[DFT (r2SCAN)] rhombohedral Tl3SbS3 [No. 160]: elastic shear modulus = 8 GPa, Young modulus = 21 GPa
[r2SCAN+rVV10] monoclinic Th(PO2Cl2)(PO4) [No. 14]: elastic shear modulus = 23 GPa, Young modulus = 58 GPa
[DFT (r2SCAN)] monoclinic CoMn2FeO6(OH)2 [No. 6]: elastic shear modulus = 128 GPa, Young modulus = 315 GPa
[DFT (r2SCAN)] YAu2 [I4/mmm]: elastic shear modulus = 39 GPa, Young modulus = 105 GPa
[DFT (r2SCAN)] tetragonal NpP2 [No. 107]: elastic shear modulus = 54 GPa, Young modulus = 131 GPa
[DFT (r2SCAN)] ZrNi4Zn [F-43m]: elastic shear modulus = 78 GPa, Young modulus = 205 GPa
[r2SCAN+rVV10] tetragonal NaAuF4 [No. 140]: elastic shear modulus = 23 GPa, Young modulus = 58 GPa
[r2SCAN+rVV10] LaAuSb2 [P4/nmm]: elastic shear modulus = 30 GPa, Young modulus = 78 GPa
[DFT (r2SCAN)] orthorhombic IrInSn [No. 70]: elastic shear modulus = 56 GPa, Young modulus = 147 GPa
[DFT (PBE)] monoclinic Er3Mo2B10 [No. 10]: elastic shear modulus = 174 GPa, Young modulus = 407 GPa
[DFT (r2SCAN)] cubic Li2NdGa [No. 225]: elastic shear modulus = 31.7 GPa, Young modulus = 77.5 GPa
[DFT (r2SCAN)] orthorhombic Ca2SiB7 [No. 65]: elastic shear modulus = 97 GPa, Young modulus = 234 GPa
[DFT (r2SCAN)] Li3Nb2S4Cl [R-3m]: elastic shear modulus = 53.9 GPa, Young modulus = 131 GPa
[r2SCAN+rVV10] rhombohedral CsZn2(BO3)F2 [No. 155]: elastic shear modulus = 16 GPa, Young modulus = 41 GPa
[DFT (r2SCAN)] tetragonal V2CoB2H [No. 127]: elastic shear modulus = 199 GPa, Young modulus = 481 GPa
[r2SCAN+rVV10] cubic Sr2Sn [No. 225]: elastic shear modulus = 18 GPa, Young modulus = 44 GPa
[r2SCAN+rVV10] rhombohedral K4CdP2 [No. 166]: elastic shear modulus = 9 GPa, Young modulus = 23 GPa
[DFT (r2SCAN)] orthorhombic CrGe [No. 62], no spin: elastic shear modulus = 92 GPa, Young modulus = 234 GPa
[DFT (r2SCAN)] tetragonal MgCuGe [No. 129]: elastic shear modulus = 41 GPa, Young modulus = 105 GPa
[DFT (PBE)] cubic EuTiO3 [No. 221]: elastic shear modulus = 99.9 GPa, Young modulus = 252 GPa [experimental value: Young's modulus = 280 GPa (from the resonant ultrasound elastic moduli of Li et al.)]
[DFT (r2SCAN)] TiCoP [Pnma]: elastic shear modulus = 141.9 GPa, Young modulus = 352 GPa
[DFT (r2SCAN)] rhombohedral KGdS2 [No. 166]: elastic shear modulus = 29 GPa, Young modulus = 73 GPa
[r2SCAN+rVV10] RbVO2F [Pmm2]: elastic shear modulus = 28.7 GPa, Young modulus = 75 GPa
[DFT (r2SCAN)] V3SiC [Cmcm]: elastic shear modulus = 125 GPa, Young modulus = 317 GPa